Computed values

Task: estimate the HISS result for AgAuGa<sub>2</sub>Se<sub>4</sub> (I-4, No. 82).
Answer: theoretical E<sub>g</sub> (direct) 1.286 eV and hole effective mass (harmonic mean over directions) 0.281 mₑ

Task: estimate the hybrid DFT (HSE06) result for Rb2Na2SeTe (P4mm) (on the lattice of Cs2Na2SeTe).
Answer: theoretical E<sub>g</sub> (direct) 2.497 eV

Q: What does GW (G0W0 from HSE06) give for Ruddlesden-Popper Ba2SnO4 (I4/mmm) (-1% uniaxial strain along [001])?
A: The theoretical E<sub>g</sub> (direct) is 5.541 eV.

Q: What does hybrid DFT (HSE06) give for AlN<sub>4</sub>Sc<sub>3</sub> (Cmmm, No. 65) (biaxially strained by -1.5% in the (001) plane)?
A: The theoretical E<sub>g</sub> (direct) is 1.190 eV.

Task: estimate the LDA (VWN) result for BaLa<sub>2</sub>O<sub>6</sub>Sn (R3, No. 146).
Answer: theoretical E<sub>g</sub> (direct) 3.351 eV

Q: What does DFT (LDA) give for Cl<sub>6</sub>Cs<sub>2</sub>PbSr (Fm-3m, No. 225) (with the lattice vectors of Cs<sub>2</sub>SrCdCl<sub>6</sub>)?
A: The theoretical E<sub>g</sub> (direct) is 3.733 eV.

Task: estimate the HSE06+D3 result for LuSbCl6 (C2).
Answer: theoretical E<sub>g</sub> (direct) 4.526 eV

Task: estimate the HSE12s result for MgLuNO (P4/mmm).
Answer: theoretical E<sub>g</sub> (direct) 2.347 eV

Task: estimate the HSE06+D3(BJ) result for Pt<sub>3</sub>S<sub>5</sub>Te (Cm, No. 8) (-1.5% uniaxial strain parallel to [010]) (remark: doubtful: the gap is so narrow that the bands may be crossed or inverted).
Answer: theoretical E<sub>g</sub> (direct) 0.206 eV

As measured, BaSi2 (Pnma) has a smallest direct gap of 1.39 eV (film, 500 nm, 295 K, direct absorption edge from photocurrent spectrum).
Task: estimate the hybrid DFT (HSE06) result for orthorhombic barium disilicide (+1.5% uniaxial strain parallel to [001]).
Answer: theoretical E<sub>g</sub> (direct) 1.488 eV

Task: estimate the hybrid DFT (HSE06) result for ZnBiAsSe (R3m) (on the lattice of ZnInAsSe).
Answer: theoretical E<sub>g</sub> (direct) 1.028 eV

Q: What does r²SCAN50 give for Hg<sub>2</sub>S<sub>2</sub>Se<sub>3</sub>Zn<sub>3</sub> (R3m, No. 160)?
A: The theoretical E<sub>g</sub> (direct) is 3.315 eV.